Calculated properties

| compound | space group | system | method | calculated lowest direct band-gap energy E_dir [eV] | experimental value |
|---|---|---|---|---|---|
| K2Se3 | Cmc21 | - | r²SCAN | 1.084 | - |
| CaBaTi2O6 | P4mm | on the lattice of CaPbTi2O6 | HSE06 | 3.913 | - |
| Ruddlesden–Popper Ta2SrLi2O7 | I4/mmm | +1.2% biaxial strain in the (001) plane | HSE03 | 3.834 | Ta2SrLi2O7 (Cmcm): optical gap 3.9 eV (roughly, at an unstated temperature, by diffuse reflectance, on a powder) |
| SnO | - | ultrathin sheet, -0.5% biaxial strain in its plane | HSE06 | 3.736 | - |